Calculated properties

Within DD-RSH-CAM, Ruddlesden-Popper strontium orthostannate [I4/mmm, #139] is found to have a calculated minimum direct band gap of 6.273 eV. Experiment gives Sr2SnO4 (Cmce) an optical gap of 4.6 eV (roughly, at an unstated temperature, by optical absorption).
Within BEEF-vdW, ordered Cu₂Te₀.₅Se₂.₅ [I4/m, #87] is found to have a cell volume per atom of 19.7 Å³ per atom.